Within HSE06 hybrid DFT, Li₂BaNb₂O₇ (space group I4/mmm, #139) is found to have a calculated minimum direct band gap of 3.372 eV.
La₆IrO₁₂ (space group R3̄, #148) was studied in DFT (PBEsol), where its mean atomic volume equals 15.6 Å3/atom.
Within DFT (PBEsol), ordered LaPd₂Ga₀.₅Al₁.₅ (space group P4̄m2, #115) is found to have an elastic constant C11 of 155.8 GPa, an elastic constant C12 of 64.60 GPa, an elastic constant C13 of 96.22 GPa, an elastic constant C33 of 141.1 GPa and an elastic constant C44 of 20.92 GPa.
Within r2SCAN meta-GGA, Ga₂GeN (space group P6₃/mmc, #194) is found to have an average DOS within approximately ±0.2 eV of the Fermi level of 0.319 states/eV per atom.
Pt₃Ni₃GeSi₂ (space group I4̄m2, #119) was studied in DFT (PBEsol), where its formation energy per atom equals -0.50 eV/atom.
Within PET-MAD-S 1.6 (machine-learned potential), MgLi₂SnSe₄ (space group I4̄, #82) is found to have a frequency of the lowest Γ-point optical mode (negative values denote imaginary frequencies) of 70.59 cm⁻¹.
TiAlO₃ (space group Pnma, #62) (uniaxially strained by +1.5% along [010]) was studied in SevenNet-0 (machine-learned potential), where its strain energy per atom equals 0.854 meV/atom and its uniaxial stress σ (positive in tension) equals 1.951 GPa.
Within r2SCAN meta-GGA, Mn₂AlSi (space group I4/mmm, #139) (in the ferromagnetic phase) is found to have a magnetization M of 1.20 Bohr magnetons per atom.
Within DFT (PBEsol), Mg₅ZnS₄TeSe (space group Pm, #6) is found to have a mean atomic volume of 24.0 Å3/atom.
Y₂TaAs₃O (space group Immm, #71) was studied in HSE06 hybrid DFT, where its mean atomic volume equals 21.1 Å3/atom.
Ti₂CN (space group C2/m, #12) was studied in WC, where its average DOS within approximately ±0.2 eV of the Fermi level equals 0.327 states/eV per atom.
Y4NiGa3 (space group Imm2) was studied in DFT (PBEsol), where its mean atomic volume equals 22.2 Å3/atom.
Within r2SCAN meta-GGA, Hf₃WO₈ (space group P4̄m2, #115) is found to have an average DOS within approximately ±0.4 eV of the Fermi level of 0.307 states/eV per atom.
GdI₃O₉ (space group P2₁/c, #14) was studied in DFT (PBEsol), where its Debye temperature from elastic constants equals 282.8 K.
Within LAK, Ca3Hg2AsP3 (space group Cm) (remark: doubtful: it includes the strain energy of another functional's geometry) is found to have a formation energy per atom of -0.59 eV/atom.
C₃H₅ClN₂S (space group P2₁/c, #14) was studied in rVV10, where its bulk modulus B0 equals 16 GPa.
Within r²SCAN+rVV10, Hf₅MnRh₄ (space group P4/mmm, #123) is found to have a mean atomic volume of 16.7 Å3/atom.
Within DFT (PBEsol), MnFe14Al (space group Cmmm) is found to have a magnetization M of 1.88 Bohr magnetons per atom.
Within HSE06 hybrid DFT, KNa₂YCl₆ (space group R3, #146) (+3% biaxial strain parallel to (0001), zero out-of-plane strain) is found to have a calculated minimum direct band gap of 6.636 eV, a strain energy per atom of 5.588 meV/atom and a mean in-plane stress (negative in compression) of 1.140 GPa.
Zr₂IrCo₃Si₄ (space group P4̄m2, #115) was studied in r²SCAN+rVV10, where its average DOS within approximately ±0.2 eV of the Fermi level equals 0.473 states/eV per atom.
Within HSE06+D3(BJ), TaMo3S7Se (space group P3m1) is found to have a calculated Eg of 0.00 eV.
Within r²SCAN+rVV10, Co₃CuSn₄ (space group P3m1, #156) is found to have a mean atomic volume of 19.4 Å3/atom.
Y₂FeC₂ (space group C2/m, #12) (-1.5% equibiaxial strain in (001)) was studied in DFT (PBEsol), where its magnetization M equals 0.11 Bohr magnetons per atom.
Ag₇Cu (space group P4/mmm, #123) was studied in r2SCAN meta-GGA, where its a-axis lattice constant equals 2.913 Å, its c equals 15.62 Å, its mass density equals 10.25 g/cm³, its average distance from each atom to its closest neighbor equals 2.812 Å and its d_min(Ag–any atom) equals 2.675 Å.
Ni₃Ag₂In (space group C2, #5) (at p = 20 GPa) was studied in PBEsol+DMFT, where its largest persistent d-electron local moment in the paramagnet equals 0.166 Bohr magnetons, its highest instantaneous on-site magnetic moment of the d electrons equals 0.971 Bohr magnetons and its quasiparticle mass renormalization equals 1.636.
C30H32N2O2 (space group P-1) (at 4 GPa) was studied in r²SCAN+D3(BJ), where its mean atomic volume equals 7.1 Å3/atom. Measurements on C30H32N2O2 (P-1) at ambient pressure find a volume of 9.14 Å³/atom (293 K, diffraction).
Eu₂H₃I (space group P3̄m1, #164) was studied in DFT (PBEsol), where its formation energy per atom equals -0.99 eV/atom.
VF₃ (space group Pm3̄m, #221) (+−+− spin arrangement) was studied in HSE06 hybrid DFT, where its largest atomic spin magnetic moment equals 1.531 Bohr magnetons.
MnGa₂Al₆ (space group P6̄2m, #189) (P6̄2m chemical order, 67% hetero-pairs) was studied in r2SCAN meta-GGA (remark: not the ground state; doubtful), where its average DOS within approximately ±0.4 eV of the Fermi level equals 0.391 states/eV per atom and its E_rel (reference: P6̄2m ordering, 0% unlike pairs) equals 94.44 meV/atom.
Within SevenNet-l3i5+D3(BJ) (machine-learned potential), CaSnAs2O8 (space group C2/m) is found to have a bulk modulus B0 of 57 GPa.
Within PET-OMAD-S (machine-learned potential), Ag5Al4 (space group Immm) (+2.4% biaxial strain in the (010) plane) is found to have a strain energy per atom of 5.543 meV/atom and a mean in-plane stress (negative in compression) of 2.291 GPa.
Sc₂Zr₃Co₂ (space group C2/m, #12) (at p = 3 GPa) was studied in r2SCAN meta-GGA, where its longest Zr–X distance (X = first-shell neighbor) equals 2.749 Å and its dilatation ΔV/V equals -2.939 %.